- FeIr3 (P6_3/mmc, no. 194): PBEsol (remark: not the ground state) mass per unit volume 19.62 g/cm³, average nearest-neighbor distance 2.621 Å, cell parameter a 5.385 Å, c lattice constant 4.263 Å, average of the 12 shortest interatomic distances from the Ir site 2.668 Å; vs experiment: FeIr3 (chengdeite, Pm-3m): density 19.3 g/cm³ (X-ray density)
- Ga2Nb3 (P4/mbm, no. 127): r2SCAN mass per unit volume 8.299 g/cm³, average nearest-neighbor distance 2.575 Å, cell parameter a 6.912 Å, c lattice constant 3.503 Å, first-shell ⟨d⟩ at the Nb site 2.888 Å; vs experiment: a = 6.922, c = 3.5 Å (diffraction)
- MoNbS6Sn (P3m1, no. 156): r²SCAN+rVV10 mass per unit volume 4.598 g/cm³, average nearest-neighbor distance 2.485 Å, cell parameter a 3.439 Å, c lattice constant 17.63 Å, average of the 6 shortest interatomic distances from the Nb site 2.488 Å
- N2SbU2 (P-3m1, no. 164): PBEsol mass per unit volume 11.55 g/cm³, average nearest-neighbor distance 2.406 Å, cell parameter a 3.815 Å, c lattice constant 7.138 Å, average of the 6 shortest interatomic distances from the Sb site 3.104 Å; vs experiment: N2SbU2 ((Na0.25Bi0.75)2O2Cl type, I4/mmm): density 11.116 g/cm³ (X-ray density)
- Ag2SSe3SiZn (Cm, no. 8), (001) plane strained biaxially by -2.4%: r2SCAN mass per unit volume 5.225 g/cm³, average nearest-neighbor distance 2.326 Å, shortest center-to-vertex distance in the Se coordination polyhedron 2.228 Å, maximum first-shell Se–neighbour separation r_max 3.479 Å, ε_⊥ (normal to the (001) plane) 3.470 %
- Ti2ZrC (P63/mmc): PBEsol mass per unit volume 5.453 g/cm³, average nearest-neighbor distance 2.333 Å, cell parameter a 3.033 Å, c lattice constant 15.21 Å, average of the 12 shortest interatomic distances from the Zr site 3.102 Å
- Sc2MnAg (P4/mmm): PBEsol mass per unit volume 6.062 g/cm³, average nearest-neighbor distance 2.766 Å, cell parameter a 3.141 Å, c lattice constant 7.015 Å, average of the 8 shortest interatomic distances from the Mn site 2.697 Å
- Be2Pb3S5 (R3m, no. 160): r²SCAN+rVV10 mass per unit volume 6.036 g/cm³, average nearest-neighbor distance 2.381 Å, cell parameter a 3.794 Å, c lattice constant 52.96 Å, average of the 4 shortest interatomic distances from the Be site 2.230 Å